Cd4S3Te (Pm) by DFT (LDA) → calculated minimum vertical band gap 0.171 eV
Ca3SO6 (#148), keeping the Ca3SeO6 lattice by DFT-HSE06 → calculated minimum vertical band gap 5.566 eV, orientationally averaged effective hole mass (harmonic average) 2.542 m_e
Pb3CdSe4 (P4/mmm) by HSE12s → calculated minimum vertical band gap 0.653 eV
LaMn2SiN (Cmcm), +1.5% uniaxial strain along [100], other dimensions held by DFT-HSE06 (remark: doubtful: the k-points may have missed a band edge, or a crossing of bands) → calculated minimum vertical band gap 0.217 eV
InGa3Al2As2Sb4 (#1), +2% strain applied along the [010] axis by DFT (LDA) (remark: doubtful: the gap is so narrow that the bands may be crossed or inverted) → calculated minimum vertical band gap 0.069 eV
cubic MgO2 by TM → calculated minimum vertical band gap 4.209 eV [lab value: MgO2 (Pa-3): optical gap 4.41 eV (nanostructure, UV-Vis absorption)]
1T-HfSe2 (#164), strained +2.25% in shear between [11-20] and [1-100] by DFT (LDA) → calculated minimum vertical band gap 1.093 eV [lab value: unstrained HfSe2 (1T, P-3m1): smallest direct gap 2.02 eV (reflectivity)]
GaS (R-3m), -2% biaxial strain in the (10-10) plane by rev-vdW-DF2 → calculated minimum vertical band gap 1.393 eV [lab value: GaS (3-layer polytype, R-3m): band gap 2.55 eV (film, room-temperature photoluminescence)]
Ag3PSe4 (#31), (001) in-plane biaxial strain of +3% by HSE12 → calculated minimum vertical band gap 1.833 eV
CoPSe (P213), on the lattice of CoPS by DFT-PBEsol → calculated minimum vertical band gap 1.197 eV
Na4AlGaF10 (#12), strained +1.8% in shear between [100] and [010] by DFT-HSE06 → calculated minimum vertical band gap 8.257 eV, median photon energy hν for optical transitions 18.16 eV
C7H4F2Se (#11) by HSE06+D3(BJ) → calculated minimum vertical band gap 2.120 eV
scheelite-type LuVO4 (I41/a), -2.4% biaxial strain in the (110) plane by DFT-PBEsol → calculated minimum vertical band gap 2.352 eV [lab value: LuVO4 (I41/amd): optical gap 3.76 eV (at an unstated temperature, by optical absorption, on a single crystal)]
Mg2Al2Se5 (#164), strained +1.5% in shear between [1-100] and [0001] by DFT (LDA) → calculated minimum vertical band gap 1.090 eV
CuAuBi2Te6 (#8), +0.8% strain applied along the [001] axis by HISS+SOC (remark: doubtful: the gap is so narrow that the bands may be crossed or inverted) → calculated minimum vertical band gap 0.182 eV
SiSe2 (#122) by SCAN0 → calculated minimum vertical band gap 4.051 eV